When Cd<sub>3</sub>Ir<sub>2</sub> (space group P-3m1) (lattice parameters set to Ir<sub>2</sub>In<sub>3</sub> values) is calculated with HSE06, the calculated band gap E<sub>g</sub> is 0.00 eV.
When CsSrH2F (space group P4/mmm) (+3% biaxial strain in the (001) plane) is calculated with MN15, the calculated band gap E<sub>g</sub> is 5.16 eV.
When Cu2SnS3 (space group Cc) (at 3 GPa) is calculated with HSE06, the calculated band gap E<sub>g</sub> is 0.85 eV.
We ran CAM-B3LYP on TaHfScO<sub>6</sub> (space group P4<sub>2</sub>nm) (+1.5% [100] uniaxial strain) and found that its calculated band gap E<sub>g</sub> is 8.25 eV.
We ran DD-r2SCANH on zinc sulfide (space group R3m) ((0001) in-plane biaxial strain of +4.5%) and found that its calculated band gap E<sub>g</sub> is 3.38 eV. Experimentally, unstrained ZnS (β, F-43m) has a band gap of 3.66 eV.
We ran evGW0@r2SCAN on rhombohedral aluminum carbide (+3% [11-20] uniaxial strain) and found that its calculated band gap E<sub>g</sub> is 1.73 eV. Experiment gives unstrained Al4C3 (R-3m) a band gap of 3.0 eV (approximate value).
When Ge3Si2C (space group P3m1) is calculated with r²SCAN, the calculated band gap E<sub>g</sub> is 0.00 eV.
We ran HSE12 on Al<sub>2</sub>Pd (space group Fm-3m) (sheared by +4.5% between the [110] and [001] axes) and found that its calculated band gap E<sub>g</sub> is 0.00 eV.
We ran HSE06 on Mo<sub>3</sub>TaW<sub>2</sub> (space group P2/m) and found that its calculated band gap E<sub>g</sub> is 0.00 eV.
We ran HSE06 on lead hafnate (space group Ima2) and found that its calculated band gap E<sub>g</sub> is 3.32 eV. In experiments on PbHfO3 (perovskite, Pbam), the band gap is 3.4 eV (optical measurement).
When TiAuIn2 (space group P4/mmm) is calculated with HISS+SOC, the calculated band gap E<sub>g</sub> is 0.00 eV.
We ran r²SCAN on Cd<sub>4</sub>BeSe<sub>3</sub>Te<sub>2</sub> (space group Imm2) and found that its calculated band gap E<sub>g</sub> is 1.02 eV.
We ran r²SCAN on aluminum monosulfide (space group P6<sub>3</sub>/mmc) (lattice parameters set to GaS values) and found that its calculated band gap E<sub>g</sub> is 1.84 eV.
We ran r2SCAN+rVV10 on Ni8Li3Cu (space group P-3m1) and found that its calculated band gap E<sub>g</sub> is 0.00 eV.
We ran r²SCAN on AlW<sub>2</sub>Mo<sub>3</sub> (space group P4/mmm) and found that its calculated band gap E<sub>g</sub> is 0.00 eV.
We ran DD-RSH-CAM on ZnTe (space group P3m1) and found that its calculated band gap E<sub>g</sub> is 2.57 eV. As measured, ZnTe (zincblende, F-43m) has a band gap of 2.3 eV.